DFT-r2SCAN predicts that Li4VCO6 [C2] (remark: doubtful) has a largest on-site spin moment of 0.711 Bohr magnetons.

PBE+D3(BJ) gives NbWMo2S8 [P-6m2] (at p = 1 GPa) a cell parameter a of 3.177 Å, a c of 23.72 Å, a volumetric mass density of 5.809 g/cm³, a ⟨dNN⟩ of 2.413 Å, a minimum first-shell coordination distance d_min of W of 2.410 Å and a longest W bond length in the first coordination shell of 2.410 Å.

rev-vdW-DF2 predicts that AlBN2 [P-6m2] has a formation enthalpy of -0.55 eV atom⁻¹.

DFT-PBE predicts that Ge3Si3N8 [Pm] (-1.6% biaxial strain in the (001) plane) has a calculated electronic band gap of 3.26 eV.

PBE+D3(BJ) gives 2H-WSe2 (-2% (0001) biaxial strain) a minimum optical phonon frequency ω_min at the Γ point (imaginary modes negative) of 27.79 1/cm.

DFT-PBEsol gives La4AgAlSn2 [C2/m] a formation enthalpy of -0.55 eV atom⁻¹.

DFT-PBEsol gives marcasite-type OsSb2 (+2% uniaxial deformation along [100], cell otherwise fixed) (remark: doubtful: the gap is so narrow that the bands may be inverted) a reciprocal of the direction-averaged inverse hole effective mass of 0.417 m_e.

DFT-r2SCAN predicts that Mg5ZnTe6 [P31m] has a volumetric mass density of 4.013 g/cm³, a ⟨dNN⟩ of 2.737 Å, a cell parameter a of 7.845 Å, a c of 7.396 Å and a Mg-site bond length averaged over the 4 nearest neighbours of 2.795 Å.

GFN1-xTB (tight binding) predicts that BeGa2O4 [P21/m] (+2.4% (001) biaxial strain) has a minimum optical phonon frequency ω_min at the Γ point (imaginary modes negative) of 80.25 1/cm.

DFT-PBEsol predicts that Sc2Ta2Al3 [P6/mmm] has a density of states N(E) averaged over approximately EF ± 0.2 eV of 0.583 states/eV per atom.

MACE-MPA-0 (machine-learned potential) gives RuCoIr2Si8 [P4mm] an isotropic shear modulus μ (Hill approximation) of 21.53 GPa, a VRH-averaged elastic modulus E of 61.91 GPa, an elastic constant C11 of 197.8 GPa, an elastic constant C12 of 127.8 GPa, an elastic constant C13 of 171.4 GPa and an elastic constant C33 of 210.0 GPa.

DFT-PBEsol gives Fe2Ni [Fd-3m] a V/N of 11.1 Å³/atom.

DFT-PBE gives ZrVC2 [P4/mmm] a volumetric mass density of 6.208 g/cm³, a ⟨dNN⟩ of 2.208 Å, a cell parameter a of 3.173 Å, a c of 4.415 Å and a Zr-site bond length averaged over the 6 nearest neighbours of 2.232 Å.

PET-OMat-S (machine-learned potential) predicts that YNi4B [P6/mmm] has a V/N of 12.4 Å³/atom.

DFT-r2SCAN gives cubic perovskite SrRuO3 (remark: not the ground state; doubtful) a largest on-site spin moment of 1.587 Bohr magnetons. Measurements on SrRuO3 (perovskite, Pnma) find an ordered moment of 1.4 μB (for Ru, neutron diffraction).

DFT-PBEsol predicts that chalcopyrite BeSnAs2 [I-42d] (+1% uniaxial deformation along [110], cell otherwise fixed) has a minimum optical phonon frequency ω_min at the Γ point (imaginary modes negative) of 76.27 1/cm.

MACE-MPA-0+D3(BJ) (machine-learned potential) predicts that BaTi2SnO6 [P4/mmm] has a V/N of 12.5 Å³/atom.

HSE06+D4 predicts that In2GaPAs2 [Cm] (+1% (001) biaxial strain) (remark: doubtful: the step to a band edge, which was taken from another method's bands, may not hold here) has a calculated smallest direct gap of 0.887 eV.

B3LYP predicts that cubic SrF2 [Fm-3m] has a calculated electronic band gap of 9.35 eV.

DFT-r2SCAN gives Ge5Si3 [Cm] a V/N of 21.7 Å³/atom.

PET-MAD-S 1.6 (machine-learned potential) gives Li3Zn [Fm-3m] a bulk elastic modulus of 23 GPa.

DFT-PBE gives K2Au4CdS4 [Ibam] (+1.5% (010) biaxial strain) a V/N of 26.3 Å³/atom. In experiments on unstrained K2Au4CdS4 (Ibam), the volume is 24.60 Å³/atom (diffraction).

PBE+D3(BJ) predicts that Sn3SSe5 [R3] (+1.5% (0001) biaxial strain) has a reciprocal of the direction-averaged inverse hole effective mass of 0.498 m_e, an E(ε) − E(0) of 3.820 meV/atom and an average in-plane stress (σxx + σyy)/2 (tensile > 0) of 1.599 GPa.

Stillinger-Weber (force field) gives CdZnSeTe [R3m] (+0.8% (0001) biaxial strain) a minimum optical phonon frequency ω_min at the Γ point (imaginary modes negative) of 68.87 1/cm.

DFT-r2SCAN predicts that B3P2As [I-4m2] (+1% uniaxial deformation along [100], cell otherwise fixed) has a calculated electronic band gap of 1.20 eV.

DFT-PBEsol predicts that NiMnO3 [R3] has a volumetric mass density of 5.883 g/cm³, a ⟨dNN⟩ of 1.889 Å, a cell parameter a of 4.848 Å, a c of 13.45 Å and a Ni-site bond length averaged over the 6 nearest neighbours of 2.011 Å.

DFT-PBEsol predicts that CoNiPI [P3m1] has a density of states N(E) averaged over approximately EF ± 0.2 eV of 0.734 states/eV per atom and an average Fermi velocity of 2.964 10⁵ m/s.

DFT-PBE predicts that Pb2HfSnO6 [P4/mmm] (remark: doubtful) has a reciprocal of the direction-averaged inverse hole effective mass of 1.652 m_e.

DFT-PBE predicts that cubic CsGeBr3 [Pm-3m] (at 0.5 GPa) has an average electron effective mass of 0.13 m_e.

revTPSS predicts that Pt2GeSi [Pmn21] (under uniaxial strain of +1.5% in the [010] direction) has a density of states N(E) averaged over approximately EF ± 0.2 eV of 0.233 states/eV per atom.

PET-OMat-S (machine-learned potential) predicts that PdNi3Pt2Si2 [Pm] has a formation enthalpy of -0.47 eV atom⁻¹.

DFT-PBE gives HfZr2Nb2O10 [R-3m] (-2% (0001) biaxial strain) an E(ε) − E(0) of 6.706 meV/atom and an average in-plane stress (σxx + σyy)/2 (tensile > 0) of -5.392 GPa.